DFT results

Within HSE06, Li2BiMnS4 (P2/m) is found to have a theoretical bandgap energy of 0.0 eV.

Within HSE06, C7H10I2N2OSe (P-1) is found to have a theoretical bandgap energy of 2.9 eV.

Sm5V2O12 (C2/m) was studied in r2SCAN+U (remark: 4f levels left out), where its theoretical bandgap energy equals 0.8 eV.

Within HSE06, Ca4PS2Cl (I4/mmm) is found to have a theoretical bandgap energy of 2.3 eV.

MgNiGe2O6 (C2/c) was studied in HSE06, where its theoretical bandgap energy equals 4.1 eV.

Within HSE06, W2TeSe3 (P3m1) is found to have a theoretical bandgap energy of 1.3 eV.

Within r2SCAN, ZrNiCuZn (F-43m) is found to have a theoretical bandgap energy of 0.0 eV.

K2BeSnSe4 (I-4) was studied in HSE06, where its theoretical bandgap energy equals 2.6 eV.

As measured, KEuSiS4 (P21) has a band gap of 1.72 eV. Within HSE06, KEuSiS4 (P21/m) is found to have a theoretical bandgap energy of 0.3 eV.

Within HSE06, Na2SrEuF8 (I-4m2) is found to have a theoretical bandgap energy of 0.5 eV.

Within HSE06, Ca2OsN4 (P2_1) is found to have a theoretical bandgap energy of 2.6 eV.

Within r2SCAN, LaCeMn2Sb2O2 (P4mm) is found to have a theoretical bandgap energy of 0.2 eV.